Calculated properties

Task: estimate the r2SCAN result for Ni2Pt2Co3Mn [P-4m2, tetragonal].
Answer: net magnetic moment μ 1.4 Bohr magnetons per atom

Task: estimate the AM05 result for ZrNbVN3 [Imm2] (-2.4% biaxial strain in the (001) plane).
Answer: net magnetic moment μ 0.0 Bohr magnetons per atom

Q: What does r2SCAN give for Fe4CoNi2 [Fmm2]?
A: The net magnetic moment μ is 2.0 Bohr magnetons per atom.

Task: estimate the PBEsol result for CrNi6Al [P4/mmm].
Answer: net magnetic moment μ 0.1 Bohr magnetons per atom

Q: What does r2SCAN give for CoMnB2 [Pmc2_1, orthorhombic] (pressurized to 4 GPa)?
A: The net magnetic moment μ is 0.6 Bohr magnetons per atom.
When Co0.5Mn0.5B (alloy, Pnma) at ambient pressure is measured, the saturation moment per atom is 0.4245 μB (VSM).

Q: What does LDA give for Eu2H3Cl [P-3m1, trigonal] (+0.8% biaxial strain parallel to (0001))?
A: The net magnetic moment μ is 2.3 Bohr magnetons per atom.

Task: estimate the mBEEF result for Rh6MnTa [P4/mmm, tetragonal].
Answer: net magnetic moment μ 0.4 Bohr magnetons per atom

Task: estimate the SCAN result for CoCsBr3 [Pm-3m, cubic] (remark: not the ground state).
Answer: net magnetic moment μ 0.5 Bohr magnetons per atom

Q: What does HSE06 give for MnCN2 [P6_3/mmc, hexagonal] (lattice parameters set to CoCN2 values)?
A: The net magnetic moment μ is 1.2 Bohr magnetons per atom.

Task: estimate the MS-PBEl result for Co2RbSe2 [I4/mmm, tetragonal] (remark: doubtful: it relaxed to a cell whose proportions differ from the given one's by over 8%).
Answer: net magnetic moment μ 0.9 Bohr magnetons per atom

Q: What does PBEsol give for Pd3Co [P6_3/mmc, hexagonal]?
A: The net magnetic moment μ is 0.8 Bohr magnetons per atom.
Experiment gives Pd3Co (alloy, Fm-3m) a saturation moment per atom of 0.85 μB (magnetic induction).

Task: estimate the r2SCAN result for Fe9Hf2Sc [R-3m, rhombohedral] (+4.5% (0001) biaxial strain, out-of-plane dimension fixed).
Answer: net magnetic moment μ 1.5 Bohr magnetons per atom